Calculated properties

Formula, System, lab value, Theory, Remark, Result
L21 Cu2ScAl, -, a = 6.199 Å, RPBE, -, cell parameter a 6.276 Å
"wz-GaN:Ca,Zr with 8.33% Ca and 8.33% Zr as percentages of all cation sites", "(0001) growth plane, 0% biaxial strain, disorder represented by a single quasi-random Ga40Ca4Zr4N48 supercell", -, LDA, not checked against measurements, a-axis lattice constant 3.239 Å; cell length c 5.184 Å
wurtzite BeO alloyed with Mg at 25% of the cation sites, "zero pressure, one Be36Mg12O48 SQS", -, PBEsol, not checked against measurements, a-axis lattice constant 2.850 Å; cell length c 4.515 Å
"Pca2₁ ZrO2 with 12.5% In on cation sites, compensated by vacancies on 3.12% of O sites", "zero pressure, one Zr28In4O62 SQS", -, LDA, not checked against measurements, a-axis lattice constant 5.209 Å; lattice constant b 5.037 Å; cell length c 5.057 Å
"Pca2₁ ZrO2 with 6.25% Al on cation sites, compensated by vacancies on 1.56% of O sites", "(001) growth plane, +1% biaxial strain, disorder represented by a single quasi-random Zr30Al2O63 supercell", -, r2SCAN+rVV10, not checked against measurements, a-axis lattice constant 5.309 Å; lattice constant b 5.094 Å; cell length c 5.040 Å
wurtzite GaN alloyed with Lu at 8.33% of the cation sites, "(0001) growth plane, 0% biaxial strain, disorder represented by a single quasi-random Ga44Lu4N48 supercell", -, LDA, not checked against measurements, a-axis lattice constant 3.195 Å; cell length c 5.168 Å
rs-Al0.83Sc0.17N doped with 12.5% O (anion-site basis) and containing 4.17% compensating cation vacancies (cation-site basis), "zero pressure, one Al38Sc8N42O6 SQS", -, LDA, not checked against measurements, a-axis lattice constant 4.092 Å
anatase TiO2 with 1 La for Ti and 1 F for O in 16 formula units, "lowest arrangement found, stress-free, space group Pm, the ideal anatase cell's axes a ≤ b", -, r2SCAN+rVV10, not checked against measurements, "a-axis lattice constant 3.784 Å; lattice parameter b 3.786 Å; unit-cell dimension c 9.996 Å; formula-unit volume 35.80 Å3; largest deviation of α, β or γ from 90° 0.2 °"
epsilon-NiIn, -, a = 5.25 Å (CoSn type (B35)), PBEsol, -, cell parameter a 5.1931 Å; cell length c 4.3103 Å
Ge-substituted polar orthorhombic ZrO2 (6.25% of cation sites) with plane-by-plane dopant filling of adjacent cation planes normal to the Pca2_1 c axis, unstrained Zr30Ge2O64 supercell, -, r2SCAN+rVV10, not checked against measurements, a-axis lattice constant 5.295 Å; lattice constant b 5.051 Å; cell length c 5.068 Å
wurtzite Al0.67Sc0.33N with hafnium substituted on 12.5% of cation sites and a compensating cation-vacancy concentration of 4.17% of cation sites, "zero pressure, one Al24Sc16Hf6N48 SQS", -, r2SCAN, not checked against measurements, a-axis lattice constant 3.387 Å; cell length c 4.814 Å
"wz-Al0.75Sc0.25N:Ca,Hf with 8.33% Ca and 8.33% Hf as percentages of all cation sites", "zero pressure, one Al28Sc12Hf4Ca4N48 SQS", -, LDA, not checked against measurements, a-axis lattice constant 3.318 Å; cell length c 4.926 Å